[r2SCAN meta-GGA] Co2B (space group I4/mcm): volume = 8.6 Å³ per atom [measured: volume = 8.85 Å³/atom (diffraction)]
[DFT (PBE)] titanium manganese phosphide TiMnP (space group P-62m, No. 189): volume = 12.6 Å³ per atom
[r2SCAN+rVV10] potassium zinc arsenide K2Zn3As3 (space group P-62m, No. 189): volume = 28.9 Å³ per atom
[r2SCAN meta-GGA] Lu2AsS (space group I41/amd): volume = 21.1 Å³ per atom
[r2SCAN+U] PrMn7O12 (space group Im-3): volume = 10.4 Å³ per atom
[r2SCAN meta-GGA] lead sesquioxide (space group P6_322, No. 182): volume = 18.1 Å³ per atom [measured: Pb2O3 (P21/c): volume = 15.28 Å³/atom (diffraction)]
[r2SCAN+rVV10] AgSbP2S6 (space group P-31c): volume = 22.5 Å³ per atom
[r2SCAN meta-GGA] Mn-Al compound Mn3Al2 (space group P4_132, No. 213): volume = 14.6 Å³ per atom
[DFT (PBEsol)] GaMo4S8 (space group F-43m): volume = 17.4 Å³ per atom [measured: volume = 17.77 Å³/atom (diffraction)]
[r2SCAN meta-GGA] cesium tin arsenide Cs2SnAs2 (space group Ibam, No. 72): volume = 40.5 Å³ per atom [measured: volume = 39.40 Å³/atom (diffraction)]
[PBE+U] manganese monoxide (space group Pbca, No. 61): volume = 14.6 Å³ per atom [measured: MnO (Fm-3m): volume = 10.98 Å³/atom (diffraction)]
[r2SCAN+U] calcium manganese fluoride CaMn2F6 (space group P-3m1, No. 164): volume = 12.2 Å³ per atom